Simulation summary

PBEsol run on ordered GeS₀.₆Te₀.₄ [#166] finished: density ρ = 5.505 g cm⁻³, average distance from each atom to its closest neighbor = 2.763 Å, unit-cell parameter a = 3.946 Å, c lattice constant = 47.96 Å, mean Ge-site bond distance (CN = 6) = 2.786 Å
optB88-vdW run on silicon finished: cell volume per atom = 20.4 Å^3/atom [experimental value: volume 20.02 Å³/atom (298 K, diffraction)]
PBE run on AgNaClI [#123] finished: cell volume per atom = 27.7 Å^3/atom
r²SCAN run on MnNiF4 [Cmmm] finished: maximum local spin moment = 4.576 μB
r²SCAN+D3(BJ) run on ordered TiSe₁.₂₅Te₀.₇₅ [#6] finished: N(E) within ~0.4 eV of EF = 0.373 states/eV per atom
r²SCAN run on cadmium metasilicate [#8] (remark: doubtful: the gap is so narrow that the bands may be inverted) finished: effective mass of electrons = 0.30 m0
SevenNet-0 (machine-learned potential) run on CdAu₆Li [#123] (remark: without LO-TO splitting) finished: highest optical phonon frequency at Γ = 291 1/cm
PBE run on Fe₂Ca₂Li [#15] finished: cell volume per atom = 22.6 Å^3/atom
rSCAN run on AlCo₂Ti [#123] finished: magnetic moment = 0.25 μB per atom [experimental value: AlCo2Ti (L2_1, Fm-3m): saturation moment per atom 0.175 μB]
PBEsol run on CuY₂KS₄ [#63], +1% biaxial strain in the (001) plane, other dimensions held finished: calculated lowest direct band-gap energy E_dir = 1.065 eV
r²SCAN run on Al₃Y₂BN₆ [#156], on the lattice of Sc2Al3BN6 finished: mh* (harmonic average over directions) = 0.841 m0
SevenNet-l3i5 (machine-learned potential) run on MgInAlO4 [R3m], +1.2% uniaxial strain along [0001] finished: cell volume per atom = 11.6 Å^3/atom